CsNaHf₂Ta₃₂Bi₄ (space group P4mm); r2SCAN+rVV10; mean specific surface energy of the Wulff polyhedron 0.45 J/m2; dominant facet family's share of the equilibrium crystal shape (ECS) area 85 %; Wulff shape flatness 10.60; equilibrium crystal shape (ECS) elongation 1; Wadell sphericity of the Wulff polyhedron 0.42
hexagonal ReB₂, (101̄0) slab; DFT (r2SCAN); γ_surf 3.4 J/m2
WSi2 (space group C2/c); DFT (r2SCAN) (remark: with spin-orbit coupling); energy relative to competing phases 51 meV per atom
orthorhombic BaF2 (space group Pnma); hybrid DFT (HSE06); theoretical min. direct gap 9.12 eV [experiment: BaF2 (Fm-3m): smallest direct gap = 11.0 eV (far-UV reflectance)]
DyTm₃O₆ (space group Ia3̄); DFT (r2SCAN); volume per atom 14 Å³ per atom
Mg₂GeSiN₄ (space group Pmn2₁); DFT (r2SCAN); net magnetic moment μ 0.0 Bohr magnetons per atom
Ge23RuN32 (space group P-43m), (111) surface; DFT (r2SCAN) (remark: may be polar); γ_surf 2.1 J/m2
Mn₅Ru₆Sb₅ (space group I4̄); DFT (r2SCAN); formation energy from the elements -0.2 eV/atom
ZrMnFe (space group Imma), (211) slab; DFT (r2SCAN); workfunction 3.7 eV
Y₁₂Co₃₅GaB₂₄ (space group Cmmm); DFT (r2SCAN) (remark: the magnetic order is undecided); net magnetic moment μ 0.0 Bohr magnetons per atom
KPtGa₄Ge₂ (space group Pmm2), (012) slab; r2SCAN+rVV10; γ_surf 0.9 J/m2
AgPb₂Nb₃O₁₀ (space group Cm); HSEsol; theoretical energy gap 1.1 eV
MgGeS₂ (space group R3̄m); DFT (r2SCAN); mass density 3.51 g/cm3; energy relative to competing phases 172 meV per atom; atomisation energy per atom 3.72 eV/atom
delafossite CuTaN₂ (space group R3̄m); hybrid DFT (HSE06); theoretical energy gap 1.5 eV [experiment: band gap = 1.5 eV (delafossite, powder, diffuse reflectance)]
SrLaAlO₄ (space group P4₂/nmc); DFT (r2SCAN); G 91 GPa; E 228 GPa
ZnB₂O₄ (space group Pc); r2SCAN+rVV10; formation energy from the elements -2.4 eV/atom
Ba₂LaReO₆ (space group C2/m), (112) slab; RPBE (remark: on (112), nearest to La and O); final-state energy EFS for H₂ dissociation (adjacent fragments, RPBE) -0.11 eV
In₂WN₄ (space group R3̄), interstitial Ag (Agᵢ); DFT (r2SCAN) (remark: may include the filling of a band); Ag–host binding energy for a single guest atom -1.86 eV
Y2NiRu (space group Fm-3m); DFT (r2SCAN) (remark: the magnetic order is undecided); largest atomic magnetic moment 0.51 Bohr magnetons; μ_0M_s 0.06 T; magnitude of the spin polarization at the Fermi level 5 %; energy change from FM to the most stable non-FM ordering 3 meV per magnetic atom
KRaZrSbO₆ (space group P4/nmm); DFT (r2SCAN); bulk modulus 162 GPa
PbMg₃Ti₄O₁₂ (space group R3̄); DFT (r2SCAN); optical dielectric constant calculated with r2SCAN 4.49
Bi₂BeTaVO₉ (space group Cm); hybrid DFT (HSE06); theoretical min. direct gap 2.58 eV; theoretical band gap including spin-orbit coupling 2.44 eV
LaNi2As2 (space group I4/mmm), (103) surface; DFT (r2SCAN); H adsorption energy (r2SCAN) 0.23 eV; S adsorption energy (r2SCAN) -1.11 eV; difference in adsorption energies (H minus S) at the r²SCAN level 1.34 eV
Pd₃Cu₂Au₄Sn (space group R3̄m), (0001) slab; r2SCAN+rVV10; γ_surf 1.5 J/m2